First-principles data

rhombohedral TiBaO3 (-2.4% biaxial strain parallel to (0001)) was studied in GW (G0W0 from LDA), where its calculated smallest direct gap equals 4.258 eV. As measured, unstrained TiBaO3 (P4mm) has a smallest direct gap of 3.05 eV (298 K, optical absorption). Within PBEsol, Sn3Ge3Se3TeS2 (Amm2) (at 1 GPa) is found to have a largest Sn–ligand distance in the first coordination shell of 3.113 Å and a (V − V_0)/V_0 of -1.991 %. SnO (Cmc2_1, #36) (at 6 GPa) was studied in rev-vdW-DF2, where its calculated band-gap energy equals 0.9 eV. Experimentally, SnO (P4/nmm) at ambient pressure has a band gap of 0.7 eV. Ir3LaGeSi (P6/mmm, #191) was studied in r2SCAN (remark: doubtful: it includes the strain energy of another functional's geometry), where its heat of formation equals -0.9 eV per atom. Mg2AuAg (Fm-3m) was studied in PBEsol, where its lowest optical-branch frequency at the BZ center (negative for an imaginary mode) equals 78.63 1/cm. Within HSE06@PBE, GaBNAs (P-6m2, #187) is found to have a calculated band-gap energy of 1.1 eV. Pd3PtSi4 (P4mm, #99) was studied in SevenNet-l3i5 (machine-learned potential), where its heat of formation equals -0.5 eV per atom. Within PBEsol, Lu3GeN3O2 (Fmm2) is found to have a heat of formation of -1.9 eV per atom. TaSiC2 (P3m1) was studied in PET-OMAD-S (machine-learned potential), where its lowest optical-branch frequency at the BZ center (negative for an imaginary mode) equals 44.86 1/cm. Within PBEsol, AlGa3P4 (P-4m2, #115) (remark: without LO-TO splitting) is found to have a highest Γ-point phonon frequency of 451 1/cm. PbCsF3 (Amm2, #38) was studied in HSE06@PBE, where its calculated smallest direct gap equals 4.224 eV. Within LDA, γ-Nb4N3 (I4/mmm) (-2.4% biaxial strain in the (001) plane, other dimensions held) is found to have a nearest-neighbor distance averaged over all atoms of 2.109 Å, a distance from nitrogen to the closest atom in its first coordination shell of 2.109 Å and a largest N–ligand distance in the first coordination shell of 2.143 Å. Within LDA, W2SeTe3 (P3m1, #156) (remark: doubtful: it includes the strain energy of another functional's geometry) is found to have a heat of formation of -0.2 eV per atom. AlGaIn2O6 (P-6m2, #187) ([0001], [11-20] shear strain component = +1.5%) was studied in PBE, where its CBM effective mass equals 0.22 m_0. Within PBEsol, elpasolite Cs2LiLaCl6 (Fm-3m) (+0.75% shear strain between [001] and [110]) (remark: doubtful) is found to have a directional harmonic mean hole mass ⟨1/m_h*⟩⁻¹ of 1.770 m_0. ZrAs (Fm-3m) was studied in PBEsol, where its density of states within about 0.2 eV of the Fermi energy equals 0.495 states/eV per atom, its average Fermi velocity equals 7.372 10⁵ m/s, its G_H equals 67.11 GPa, its VRH-averaged elastic modulus E equals 171.7 GPa, its E − E(P63/mmc) equals 68.90 meV atom⁻¹ and its Poisson's ratio (Voigt–Reuss–Hill average) equals 0.279. AuGa2 (Fm-3m) was studied in r2SCAN+D4, where its calculated band-gap energy equals 0.0 eV. In experiments on AuGa2 (Fm-3m), the band gap is 0 eV (CaF2 type, a metal, no gap). Within LDA, ZrHfSi2O8 (C222, #21) is found to have a calculated smallest direct gap of 3.695 eV. Within MACE-MPA-0 (machine-learned potential), MoNb2ZrN4 (P2/m, #10) is found to have a heat of formation of -0.9 eV per atom. Al2S3 (P6_1, #169) (at 2 GPa) was studied in HSE06@PBE, where its calculated smallest direct gap equals 4.318 eV. Experimentally, Al2S3 (P61) at ambient pressure has a band gap of 4.1 eV. Ni6CoMn (Pmm2, #25) was studied in MACE-MPA-0 (machine-learned potential), where its heat of formation equals 0.0 eV per atom. Within MACE-MPA-0 (machine-learned potential), Fe5Mn3 (Cmm2, #35) is found to have a bulk modulus K of 131 GPa. Within PBEsol, AlGa5P6 (Pm, #6) (+3% biaxial strain parallel to (001)) is found to have a unit-cell edge length a of 6.863 Å, a b-axis length of 3.965 Å, a c-axis length of 9.299 Å, a volumetric mass density of 3.684 g cm⁻³, a nearest-neighbor distance averaged over all atoms of 2.361 Å and a distance from phosphorus to the closest atom in its first coordination shell of 2.357 Å. Within PBE0, CdI2-type SnSe2 (at 2 GPa) is found to have a calculated smallest direct gap of 1.971 eV. Experimentally, SnSe2 (P-3m1) at ambient pressure has a smallest direct gap of 1.62 eV (optical measurement). TiSiC2 (R3m, #160) was studied in r2SCAN+rVV10, where its CBM effective mass equals 0.73 m_0. GaInO3 (R-3, #148) was studied in PBEsol, where its CBM effective mass equals 0.18 m_0. ZrHf4N5 (R-3m, #166) (uniaxial strain ∥ [11-20]: -0.5%) was studied in PBEsol, where its density of states within about 0.2 eV of the Fermi energy equals 0.324 states/eV per atom, its E(ε) − E(0) equals 0.306 meV atom⁻¹ and its tension-positive uniaxial stress equals -1.685 GPa. SnSiGe2 (P3m1, #156) (uniaxial strain ∥ [11-20]: -1.5%) was studied in PET-OMat-S (machine-learned potential), where its average volume per atom equals 26 Å^3/atom. Within r2SCAN, Al3CuCo2W2 (Pmmm, #47) (at 12 GPa) is found to have a density of states within about 0.2 eV of the Fermi energy of 0.685 states/eV per atom. Within SevenNet-l3i5 (machine-learned potential), Ga4PAs2Sb (R3m, #160) is found to have a G_H of 28.81 GPa, a VRH-averaged elastic modulus E of 74.59 GPa, a C11 of 103.7 GPa, a C12 of 43.15 GPa, a C13 of 36.56 GPa and a C33 of 104.5 GPa. Within rigid-ion Morse (force field), SnZnCu2O4 (P-3m1, #164) (-1.6% biaxial strain parallel to (0001)) is found to have an E(ε) − E(0) of 4.960 meV atom⁻¹ and an avg. in-plane stress (+ = tension) of -3.891 GPa. Within AM05, MnP-type NiSi (uniaxial strain ∥ [010]: -1%) is found to have a density of states within about 0.2 eV of the Fermi energy of 0.244 states/eV per atom, an E(ε) − E(0) of 0.228 meV atom⁻¹ and a tension-positive uniaxial stress of -0.762 GPa.